Computed values

* GeS, sheet: PW91 (remark: doubtful: it relaxed to a cell whose proportions differ from the given one's by over 8%) theoretical max. energy gap near E_F 1.779 eV, theoretical E_LUMO − E_HOMO 1.779 eV
* sodium vanadium oxide Na3VO4 (space group I-42m), neutral H interstitial (H_i), (001)-oriented, in-plane biaxial strain of +2.4%, supercell size 32 atoms: PBEsol theoretical max. energy gap near E_F 3.124 eV, theoretical E_LUMO − E_HOMO 0.530 eV
* GeSi2O6 (space group C2), neutral Ge vacancy (V_Ge), supercell of 36 atoms: HSE06@PBE theoretical max. energy gap near E_F 3.087 eV, theoretical E_LUMO − E_HOMO 2.417 eV, total spin magnetic moment of the cell 4 μB, maximum spin magnetic moment on a single atom 0.513 μB
* NaCu7O4 (space group C2/m): HSEsol theoretical max. energy gap near E_F 2.351 eV, theoretical E_LUMO − E_HOMO 2.351 eV
* gallium aluminum arsenide Ga2AlAs3 (space group P1), Ge at the Al position (Ge_Al) (site 1 of 2), 1/4 substitution: r²SCAN theoretical max. energy gap near E_F 0.527 eV, theoretical E_LUMO − E_HOMO 0.000 eV
* cubic ZrOS, N at the O position (N_O), x_N = 25%: LDA theoretical max. energy gap near E_F 2.176 eV, theoretical E_LUMO − E_HOMO 0.000 eV
* ScCu2AlO4 (space group P-3m1), neutral Sc vacancy, 32-atom cell: HSE06 theoretical max. energy gap near E_F 1.776 eV, theoretical E_LUMO − E_HOMO 0.000 eV, total spin magnetic moment of the cell 3 μB, maximum spin magnetic moment on a single atom 0.292 μB
* ordered Ga0.75Al0.25As (space group Cm): PW91 theoretical max. energy gap near E_F 0.383 eV, theoretical E_LUMO − E_HOMO 0.383 eV; vs expt.: Ga0.75Al0.25As (alloy, F-43m): band gap 1.81 eV (film, 300 K, direct, reflectivity)
* indium copper oxide InCu7O4 (space group C2/m): HSE06 theoretical max. energy gap near E_F 1.337 eV, theoretical E_LUMO − E_HOMO 1.337 eV
* rubidium lanthanum sulfide RbLaS2 (space group R-3m), As at the S position (As_S), 1/14 substitution: vdW-DF-cx theoretical max. energy gap near E_F 1.656 eV, theoretical E_LUMO − E_HOMO 0.000 eV; vs expt.: RbLaS2 (R-3m): band gap 3.84 eV (doped, band edge in photoluminescence excitation)
* Cd6SSe5 (space group R3), Cu at the Cd position (Cu_Cd) (site 1 of 4), 1/12 substitution: PBEsol (remark: doubtful) theoretical max. energy gap near E_F 0.524 eV, theoretical E_LUMO − E_HOMO 0.000 eV
* ordered Mg0.2Zn0.8O (space group R3m), Ga at the Zn position (Ga_Zn) (site 4 of 4), 1/12 substitution: LDA (remark: doubtful) theoretical max. energy gap near E_F 0.459 eV; vs expt.: Mg0.2Zn0.8O (alloy, wurtzite, P63mc): optical gap 3.75 eV (film, 300 K, nominal composition, Mg fraction 0.1725 by EDX, Tauc plot of absorption)